MnFeNi6 (space group Fm-3m), (001) in-plane biaxial strain of -1.5% | MACE-MPA-0 (machine-learned potential) | average volume per atom 11.1 Å³ per atom
Li2TaAsO6 (space group R-3) | MACE-MPA-0 (machine-learned potential) | lowest zone-center optical phonon frequency (negative if imaginary) -59.50 1/cm
La2ZnHfO6 (space group Fm-3m) | MACE-MPA-0 (machine-learned potential) (remark: without LO-TO splitting) | ω_max(Γ) 806 1/cm
ZnCdV2O7 (space group C2), ordering with C2 symmetry, 33% of pairs unlike | DFT-PBE (remark: doubtful) | energy relative to the C2 ordering with 100% unlike pairs 8.759 meV/atom
InSbSTe2, 2D form | DFT-PBE | formation energy -0.22 eV per atom
HfWN2 (space group P-6m2) | SevenNet-0 (machine-learned potential) | formation energy -0.95 eV per atom
zinc-blende CdTe (space group F-43m), -4.5% uniaxial strain along [111], other dimensions held | DFT-PBE (remark: without LO-TO splitting) | ω_max(Γ) 142 1/cm; vs experimental value: unstrained CdTe (F-43m): highest zone-centre phonon 141 cm⁻¹ (Raman scattering)
manganese arsenide (space group Pnma) | DFT-PBEsol | average volume per atom 13.6 Å³ per atom